Calculated properties

alpha-O<sub>3</sub>W [P4/ncc, no. 130] / DFT (PBE) / calculated smallest direct gap: 0.781 eV [lab value: O3W (P21/c): smallest direct gap = 3.5 eV (direct optical gap, photoelectrochemical)]
ZrMoN2 [P-3m1], +2% uniaxial strain along [1-100] / MACE-MPA-0 (machine-learned potential) / strain energy: 3.322 meV per atom / uniaxial tensile stress (negative in compression): 4.561 GPa
Co<sub>2</sub>Fe<sub>3</sub>Pd [P-3m1, no. 164] / MACE-MPA-0 (machine-learned potential) / polycrystalline shear modulus in the Voigt-Reuss-Hill approximation: 67.49 GPa / Young's modulus E in the Hill approximation: 181.1 GPa / C11: 317.8 GPa / C12: 142.5 GPa / C13: 112.2 GPa / C33: 342.8 GPa
NbRb<sub>3</sub>Se<sub>4</sub> [I-42m, no. 121] / HSE06@PBE / calculated smallest direct gap: 3.145 eV
cristobalite-type BO<sub>4</sub>P, ε_[110] = -0.5%, uniaxial / DFT (PBE) (remark: without LO-TO splitting) / highest Γ-point phonon frequency: 1089 cm^-1
Fe<sub>2</sub>GaN<sub>3</sub> [Imm2, no. 44] / WC / average DOS within approximately ±0.2 eV of the Fermi level: 0.592 states/eV per atom
O<sub>5</sub>TiW [Pmn2<sub>1</sub>, no. 31], -0.5% biaxial strain parallel to (001) / DFT (PBE) / mean atomic volume: 13.5 Å^3/atom
BaNi<sub>2</sub>O<sub>8</sub>P<sub>2</sub> [R-3, no. 148] / PW91 (remark: doubtful) / effective mass of electrons: 8.52 m_e
ZnGa2S4 [R3m] / rev-vdW-DF2 / mean atomic volume: 20.2 Å^3/atom
Al<sub>2</sub>GaN<sub>3</sub> [P3m1, no. 156] / hybrid DFT (HSE06) / calculated smallest direct gap: 4.327 eV [lab value: Al2GaN3 (alloy, P63mc): band gap = 4.87 eV (film, optical transmittance and reflectance)]
AgLa<sub>2</sub>Zn [P4/mmm, no. 123] / SCAN / average DOS within approximately ±0.2 eV of the Fermi level: 0.887 states/eV per atom / mean Fermi speed: 3.293 10⁵ m/s
MoN<sub>2</sub>Nb [P3m1, no. 156], in the HfMoN<sub>2</sub> lattice / DFT (PBEsol) / average DOS within approximately ±0.4 eV of the Fermi level: 0.418 states/eV per atom
Mn<sub>2</sub>Nb<sub>2</sub>O<sub>9</sub>Pb [Cmc2<sub>1</sub>, no. 36] / PBE+U / ΔE<sub>f</sub>: -2.38 eV per atom
CuPdSn [I4/mmm, no. 139] / PET-OMat-S (machine-learned potential) / K<sub>0</sub>: 103 GPa
AlGeLa [I4<sub>1</sub>md, no. 109] / DFT (PBEsol) / average DOS within approximately ±0.2 eV of the Fermi level: 0.184 states/eV per atom
Al<sub>10</sub>Ni<sub>3</sub>PtRh [Pm, no. 6] / DFT (PBE) / average DOS within approximately ±0.4 eV of the Fermi level: 0.400 states/eV per atom